Simulation summary

VPd3 [Pm-3m]
functional: DFT (PBEsol)
volume per atom: 14 Å³ per atom
observed: VPd3 (I4/mmm): volume = 14.34 Å³/atom (diffraction)

Hf₃VP₄ [P3m1], lattice fixed to that of Hf₃TiP₄
functional: r2SCAN meta-GGA
total magnetic moment per atom: 0.2 μB/atom

Mg₂Hg₂ZnS₅ [R3m]
functional: DFT (PBEsol)
CBM effective mass: 0.10 mₑ

CdHg4SSe4 [I-4m2]
functional: DFT (PBEsol)
incompressibility: 53 GPa

YMg₂SbO₆ [R3], lattice fixed to that of YCd₂SbO₆
functional: r2SCAN+D3(BJ)
calculated bandgap: 3.5 eV

BiAuF₆ [Fm3̄m]
functional: r2SCAN meta-GGA
volume per atom: 20 Å³ per atom

MgPbHg₂S₄ [Cm]
functional: HISS
CBM effective mass: 0.21 mₑ

RbKGaF₅ [Pmmm]
functional: DFT-LDA
volume per atom: 17 Å³ per atom

Sc₂RuIr [P4/mmm]
functional: PET-OMAD-S (machine-learned potential)
Voigt–Reuss–Hill shear modulus: 68.11 GPa
E_Hill: 177.8 GPa
stiffness matrix element C11: 256.9 GPa
stiffness matrix element C12: 103.6 GPa
stiffness matrix element C13: 94.91 GPa
stiffness matrix element C33: 271.8 GPa

BeZn₂S₃ [P3m1]
functional: r2SCAN meta-GGA
remark: doubtful
CBM effective mass: 0.24 mₑ

ZrNbAl₆ [Cmmm]
functional: r2SCAN meta-GGA
near-Fermi-level density of states (DOS, window half-width ≈ 0.2 eV): 0.252 states/eV per atom

W3Ta [Pm-3n]
functional: HSE12s
remark: doubtful
near-Fermi-level density of states (DOS, window half-width ≈ 0.2 eV): 0.644 states/eV per atom

GeSi7 [P3m1], -1.5% biaxial strain in the (10-10) plane
functional: r2SCAN meta-GGA
volume per atom: 20 Å³ per atom

Ag2ZnSiS4 [I-42m]
functional: PET-OMAD-S (machine-learned potential)
incompressibility: 70 GPa

Y3Sc2AlN6 [P4/mmm]
functional: DFT (PBEsol)
min. optical phonon freq. at Γ (imag. as negative): -285.3 1/cm

tungsten oxytetrafluoride [I4]
functional: r2SCAN+rVV10
remark: without LO-TO splitting
ω_max(Γ): 896 1/cm